Simulation summary

r²SCAN gives orthorhombic Mg3O4Zn in Imm2 (at 4 GPa) a lattice constant a of 3.447 Å, a lattice constant b of 8.387 Å, a lattice constant c of 5.954 Å, a density of 3.903 g/cm³, a mean distance to the nearest neighbour of 1.985 Å and a shortest distance from Zn to its first shell of neighbours of 1.983 Å. PBEsol gives cubic IrRh6Sc in Fm-3m (remark: without LO-TO splitting) a highest zone-center phonon of 265 cm⁻¹. r2SCAN+rVV10 predicts that rhombohedral Sb2SnTe4 in R-3m has a lattice constant a of 4.332 Å, a lattice constant c of 42.14 Å, a density of 6.348 g/cm³, a mean distance to the nearest neighbour of 3.055 Å, a shortest distance from Sn to its first shell of neighbours of 3.129 Å and a longest distance from Sn to its first shell of neighbours of 3.129 Å. Measurements on it find a = 4.298, c = 41.57 Å (X-ray diffraction) and a density of 6.493 g/cm³ (trigonal, calculated from lattice parameters). r²SCAN predicts that trigonal AlBGa4P6 in P3m1 has an electron effective mass of 0.23 electron masses.